Simulation summary

LaAlO3 in #156; PBEsol0; theoretical band gap 4.1 eV; vs experimental value: LaAlO3 (perovskite, R-3c): band gap 5.6 eV
InAlP2 in #115, biaxially strained by +2% in the (001) plane; GW (G0W0 from PBE) (remark: doubtful: the k-mesh, or the interpolation on it, may be too coarse); theoretical band gap 1.9 eV; vs experimental value: In0.5Al0.5P (zincblende random alloy, F-43m): smallest direct gap 2.6 eV (film, low-temperature optical absorption)
HgBr in #139; HSE06@PBE; theoretical band gap 2.7 eV
Hf3NbO8 in #38, biaxially strained by +2.25% in the (001) plane; WC; theoretical band gap 0.0 eV
zincblende BP in #216; PBE+D3; theoretical band gap 1.3 eV; vs experimental value: band gap 2.0 eV (300 K)
Ti2GaAl in #65, uniaxial strain ∥ [010]: +1.5%, transverse dimensions constant; DFT (PBEsol); theoretical band gap 0.0 eV
Nb4AsP3 in #9, Cc-type order, 38% pairs of dissimilar atoms; DFT-LDA; theoretical band gap 0.0 eV
CaZn2PAs in P2/m; r2SCAN+D3(BJ); theoretical band gap 0.0 eV